Computed values

formula; space group; observed; method; result
trigonal C3 Cr1 Si1 Ti1; P3m1; -; PET-OMat-S (machine-learned potential); atomic volume 12 Å^3/atom
C15 PuRh₂; -; band gap 0 eV (a metal, no gap); SOGGA; theoretical VBM–CBM gap 0.0 eV